Calculated properties

## Zr<sub>9</sub>S<sub>2</sub> (I4<sub>1</sub>/amd)
r2SCAN meta-GGA results
volume: 21.0 Å³ per atom
measured: volume = 20.77 Å³/atom (diffraction)

## (100)-oriented YbPtSb surface (F-43m)
r2SCAN+rVV10 results
surface energy per unit area: 1.28 J m-2

## (111)-oriented Ti<sub>3</sub>AlO surface (Pm-3m)
r2SCAN meta-GGA results
surface energy per unit area: 1.67 J m-2

## Pd<sub>12</sub>Cu<sub>6</sub>Sn (R-3)
r2SCAN meta-GGA results
density: 10.95 g/cc
decomposition energy ΔE<sub>d</sub> (compound minus competing phases): 31 meV per atom
cohesive energy: 4.15 eV/atom
DOS(E<sub>F</sub>): 0.54 per eV per atom

## Ni2Pd (I41/amd)
r2SCAN meta-GGA results
E<sub>form</sub>: 0.03 eV/atom

## ZrNbCCl (R3m)
r2SCAN meta-GGA results
E<sub>form</sub>: -0.94 eV/atom

## (110)-oriented antiperovskite MgCo<sub>3</sub>C surface (Pm-3m)
r2SCAN meta-GGA results
surface energy per unit area: 2.32 J m-2

## SrPbO<sub>3</sub> (Imma)
r2SCAN+rVV10 results
volume: 14.7 Å³ per atom
measured: SrPbO3 (Pnma): volume = 14.54 Å³/atom (diffraction)

## AgMnO<sub>4</sub> (P2<sub>1</sub>/c)
HSE06 hybrid DFT results
calculated band-gap energy: 1.44 eV

## Sr<sub>5</sub>Sn<sub>2</sub>P<sub>6</sub> (Pbam)
HSE06 hybrid DFT results
calculated E<sub>g</sub> (direct): 1.05 eV

## La6NbO12 (R-3)
r2SCAN+rVV10 results
magnetic moment: 0.05 μB per atom

## (001)-oriented InSb surface (P4/nmm)
r2SCAN+rVV10 results
surface energy per unit area: 0.30 J m-2

## wollastonite (CaSiO<sub>3</sub>) (P-1), point defect P<sub>Si</sub>
the study of a defect in HSE06 (with r2SCAN's lattice and size correction) results
HSE06 donor charge transition level below the conduction band minimum: 1.62 eV
HSE06 defect acceptor level above the VBM: 5.06 eV
deepest defect transition level measured from the nearer of the VBM and CBM (HSE06): 1.62 eV

## Pb<sub>4</sub>Hf<sub>3</sub>TeO<sub>13</sub> (R3m)
the study of doping limits (r2SCAN, against HSE06's band edges) results
p-type Fermi-level pinning energy above the valence-band maximum: 1.63 eV

## Pb8Zr5Ti3O24 (Pm), Sc on Zr's site
the study of a defect (r2SCAN, along one configuration coordinate) results
full width at half maximum of the defect emission at 300 K: 0.58 eV
Huang–Rhys parameter S of the defect center: 18.0

## (110)-oriented NiSiO<sub>3</sub> surface (C2/c)
r2SCAN+U results
surface energy per unit area: 1.07 J m-2

## anti-CdI2-type Ti<sub>2</sub>O
DFT (PBEsol) results
magnetic moment: 0.00 μB per atom

## (410)-oriented CaPd<sub>4</sub>P<sub>3</sub> surface (Pnma)
r2SCAN meta-GGA results
work function Φ: 4.62 eV

## CuZn<sub>3</sub>InS<sub>5</sub> (P1)
TASK results
calculated direct–fundamental bandgap difference (TASK): 0.00 eV

## perovskite TbRhO<sub>3</sub>
r2SCAN meta-GGA results
density: 8.97 g/cc
decomposition energy ΔE<sub>d</sub> (compound minus competing phases): -57 meV per atom

## AuScO<sub>2</sub> (P6<sub>3</sub>/mmc)
HSE06 hybrid DFT results
calculated E<sub>g</sub> (direct): 3.01 eV
calculated electronic band gap E<sub>g</sub> with SOC included: 2.75 eV
density: 8.22 g/cc
decomposition energy ΔE<sub>d</sub> (compound minus competing phases): 18 meV per atom

## ScZrN2 (P4/mmm), dilute Bi solute
r2SCAN meta-GGA results
bismuth heat of solution: 4.62 eV
bismuth solution energy E<sub>sol</sub> at saturation: 4.62 eV
ΔV per Bi atom: 10.2 Å3

## (10-16)-oriented Cu<sub>2</sub>HfGa surface (P6<sub>3</sub>/mmc)
r2SCAN meta-GGA results
work function Φ: 4.07 eV

## Mn<sub>3</sub>Ge<sub>5</sub> (P-4n2)
r2SCAN meta-GGA results
shear modulus G: 63 GPa
modulus of elasticity in tension: 145 GPa

## Nb<sub>4</sub>O<sub>5</sub> (P4<sub>2</sub>/nmc)
r2SCAN meta-GGA results
density: 7.02 g/cc
decomposition energy ΔE<sub>d</sub> (compound minus competing phases): 14 meV per atom
cohesive energy: 6.85 eV/atom

## Th3P4-type Th<sub>3</sub>As<sub>4</sub>
HSE06 hybrid DFT results
calculated E<sub>g</sub> (direct): 0.74 eV
measured: band gap = 0.43 eV (experimental value quoted from the Gmelin handbook)

## PbSn<sub>15</sub>S<sub>32</sub> (R-3m)
r2SCANh results
volume: 23.7 Å³ per atom

## Pd15P2 (R-3)
r2SCAN meta-GGA results
E<sub>form</sub>: -0.27 eV/atom

## (112)-oriented Cu<sub>4</sub>O<sub>3</sub> surface (I4<sub>1</sub>/amd)
r2SCAN meta-GGA results
energy of hydrogen adsorption with the regularized-restored SCAN (r²SCAN) functional: -0.931 eV

## Sr<sub>3</sub>Si<sub>2</sub>As<sub>4</sub> (C2/c)
r2SCAN meta-GGA results
density: 4.21 g/cc
decomposition energy ΔE<sub>d</sub> (compound minus competing phases): -55 meV per atom
cohesive energy: 3.92 eV/atom

## MoCr47C48 (P-62m)
DFT (PBEsol) results
volume: 8.1 Å³ per atom

## (112)-oriented Ni<sub>3</sub>Pt<sub>4</sub>Zn surface (I4/mmm)
r2SCAN meta-GGA results
surface energy per unit area: 1.90 J m-2